* alpha-quartz SiO2 (P3221): DD-r2SCANH theoretical band gap 10.5 eV; vs experimental value: band gap 9.0 eV (quartz, approximate)
* Cu2ZnSnS4(102) surface (I-42m), against: GaAs: r2SCAN+rVV10 VBM depth below vacuum (semi-local functional) 5.52 eV, semi-local DFT electron affinity (EA) 5.17 eV; vs experimental value: Cu2ZnSnS4 (I-4): ionisation energy 5.28 eV (single crystal, XPS)
* Sr7Ag8Be(AsO4)8 (P1): HSE06 cell volume per atom 15 Å³ per atom
* CsClF2 (R-3m): r2SCAN+rVV10 ⟨γ⟩_Wulff 0.27 J/m2, area fraction of the dominant facet family in the Wulff shape 48 %, flatness of the Wulff polyhedron 1, elongation of the equilibrium crystal shape 1.32, sphericity of the Wulff shape 0.93, energy of formation for a particle 5 nanometres in size -1.888 eV per atom
* LiGdCu4 (F-43m), pH: 7: a Pourbaix diagram (r2SCAN, with tabulated energies of ions and oxides) Gibbs free energy relative to the stable Pourbaix phases at 0 V and pH 7 1.34 eV per atom, fraction of atoms, not counting oxygen and hydrogen, that pass into solution or the gas phase at pH 7 and a potential of 0 V 33 %, volume of O-bearing solid corrosion products normalized to the volume of material consumed (pH 7, 0 V) 0.0
* TiNb7 (I4/mmm): r2SCAN cell volume per atom 18 Å³ per atom
* Tm2GaGe (P21/m): r2SCAN E_form -0.9 eV per atom
* La3Ni3Sb4 (I-43d), (100) surface, no spin: r2SCAN surface energy 0.9 J/m2
* Ba3OsN3 (P63/m), carriers: holes: HSE06 with spin-orbit coupling where it matters, averaged at 300 K, over all directions (remark: without spin-orbit coupling) average hole effective mass (HSE06) 1.46 mₑ
* Al2BiAs (I-42d): DD-RSH-CAM with spin-orbit coupling theoretical excess of the smallest direct bandgap over the fundamental bandgap at the DD-RSH-CAM level 0.00 eV
* CdAlBiTe (R3m): HSE06+D3 cell volume per atom 32 Å³ per atom
* C15 HfFe2(311) surface (Fd-3m): r2SCAN (remark: on (311), with the saddle 0.87 eV below the gas) dissociative adsorption barrier of gas-phase H2O (r2SCAN) 0.00 eV
* Pr24Mg7Pd (P4/mmm), no spin: r2SCAN cell volume per atom 32 Å³ per atom
* Lu3Zr4N8 (C2/m): r2SCAN bulk modulus 203 GPa
* KYSe2 (R-3m): r2SCAN+rVV10 E_form -2.1 eV per atom
* Ba9Ca17MnO27 (P3m1): r2SCAN0 (remark: the magnetic order is undecided) total magnetic moment per atom 0.1 μ_B/atom